| Crystal | Symmetry | Theory | Remark | ΔEf [eV atom⁻¹] | experiment |
|---|---|---|---|---|---|
| Ni4 Sb1 Sc1 | F-43m | r2SCAN+rVV10 | - | -0.36 | - |
| Al3 Nb2 Ni1 | P6_3/mmc | OFR2 | - | -0.55 | - |
| Ge1 Ru1 Ti1 | P-6m2 | SevenNet-l3i5 (machine-learned potential) | - | -0.57 | - |
| PbSiO3 | Pm-3m | LDA | - | -2.19 | PbSiO3 (alamosite, P2/c): formation enthalpy -273.83 kcal/mol |
| Sc2CuAgSe4 | Cm | PET-OMat-S+D3(BJ) (machine-learned potential) | - | -1.07 | - |
| CdMnTe2 | Pmm2 | LDA | not the ground state; doubtful: it includes the strain energy of another functional's geometry | 0.11 | - |
| Ge1 I6 Tl1 Y1 | P312 | r2SCAN+SOC | - | -1.12 | - |
| Cs3 F1 O4 Te1 | P-43m | SevenNet-l3i5+D3(BJ) (machine-learned potential) | - | -1.76 | - |
| Cu4 S2 Se1 Sn2 Te3 | P1 | LDA | doubtful: it includes the strain energy of another functional's geometry | -0.11 | - |
| C2 Ga1 Sb1 Sc4 | P-6m2 | r2SCAN | - | -0.80 | - |
| Au1 Pd2 Zn3 | P4/mmm | optB86b-vdW | - | -0.43 | - |
| Mg2Y | Fd-3m | mBEEF | - | -0.11 | Mg2Y (P63/mmc): formation enthalpy -42.61 kJ/mol, or -0.1472 eV/atom (calorimetry) |
| ZrVW2N2 | Amm2 | MACE-MPA-0 (machine-learned potential) | - | -0.56 | - |
| Cu3ScS4 | Cmmm | N12 | - | -0.49 | - |
| Ag2 Cs2 Hf1 Se4 | C222 | PBEsol | - | -0.99 | - |
| Cs2NaInI4 | P2/m | PBEsol | - | -1.32 | - |
| Hf1 Pt1 Si1 | Imm2 | r2SCAN | - | -1.11 | - |
| La1 Lu1 O8 Ta2 | C2 | LDA | doubtful: it includes the strain energy of another functional's geometry | -3.59 | - |
| F1 H4 K5 | R-3m | AM05 | doubtful: it includes the strain energy of another functional's geometry | -0.66 | - |
| Hf2 Ni2 Sn1 | Cmmm | HSE06 | - | -0.54 | - |
| Ba1 Ca1 O6 Ti2 | Amm2 | WC | - | -3.33 | - |
| As2 Ba2 Sr1 | P-3m1 | PBEsol | - | -1.07 | - |
| B3 Bi1 P2 | P3m1 | LDA | - | 0.22 | - |
| In3 Pd2 Rh1 | P-3m1 | r2SCAN | - | -0.53 | - |
| Hg4SSe2Te | I-42m | N12 | - | -0.14 | - |
| Au10 Cr1 Mo1 | C2/m | PET-OMat-S (machine-learned potential) | - | 0.12 | - |
| Ga2 S1 Se1 Te2 Zn1 | P1 | LDA | - | -0.53 | - |
| HfZr5AuSn | Pmm2 | r2SCAN+SOC | doubtful: it includes the strain energy of another functional's geometry | -0.41 | - |
| La4 N2 S3 | C2/c | r2SCAN+SOC | - | -2.23 | - |
| Pd1 V2 | Fmmm | r2SCAN+SOC | - | -0.16 | - |
| Cl2 F1 Pb1 | I4/mmm | vdW-DF3-opt2 | doubtful: it includes the strain energy of another functional's geometry | -1.32 | - |
| Zr4RhGa | I422 | PET-OMat-S (machine-learned potential) | - | -0.49 | - |